DFT results

r²SCAN+rVV10 run on orthorhombic LiCeNH2 (#63) finished: enthalpy of formation = -0.85 eV/atom
r²SCAN run on hexagonal SrPt3B2 (#191) finished: density ρ = 13.27 g/cm^3, formation energy with respect to competing phases = 139 meV per atom, E_coh = 5.75 eV/atom, DOS(E_F) = 0.27 per eV per atom
r²SCAN run on monoclinic AgSbS2 (#5) finished: conduction-band effective mass = 0.35 m₀
PET-OMAD, quasi-harmonic to first order, on a structure that the potential relaxed and DFT didn't run on hexagonal NaHgSb (#186) finished: direction-averaged linear CTE at room temperature (MLIP) = 18.4 10⁻⁶/K, average Grüneisen parameter at room temperature from a machine-learning potential = 1.29, α_V K_T (300 K, ML potential) = 2.04 MPa/K, α_a(300 K) from a machine-learned interatomic potential = 11.5 10⁻⁶/K, linear thermal expansivity parallel to b at room temperature (machine-learned force field) = 11.5 10⁻⁶/K, linear thermal expansion coefficient α_c at room temperature calculated with a machine learning interatomic potential = 32.1 10⁻⁶/K
r²SCAN run on hexagonal Sr3Mg3CuCd2 (#189) finished: density ρ = 3.95 g/cm^3, formation energy with respect to competing phases = 49 meV per atom, E_coh = 2.01 eV/atom, DOS(E_F) = 0.79 per eV per atom
PBE run on kotulskite (PdTe), compare: mixture finished: volume per atom (PBE) = 22.07 Å3/atom, formation energy ΔE_f at the Perdew–Burke–Ernzerhof level = -0.351 eV/atom [measured: volume = 21.17 Å³/atom (diffraction), formation enthalpy = -39 kJ/mol (298 K)]
r²SCAN+rVV10 run on BeTe (F-43m) finished: V/N = 22.6 Å3/atom
a learned potential, harmonic, on a structure that the potential relaxed and DFT didn't run on orthorhombic YNiGa4 (#63), element: Ni finished: lowest zone-center optical phonon frequency (MLIP, imaginary shown as negative) = 73 cm-1, ω_max(Γ) (MLIP, no LO-TO splitting) = 281 cm-1, minimum phonon frequency over cell-doubling q-points with a machine-learned interatomic potential (negative values denote imaginary frequencies) = 41 cm-1, largest imaginary phonon frequency from a machine-learning potential (given as negative, 0 if none) = 0 cm-1, highest phonon wavenumber calculated with a machine-learning force field = 282 cm-1, MLIP-predicted mean phonon wavenumber = 152 cm-1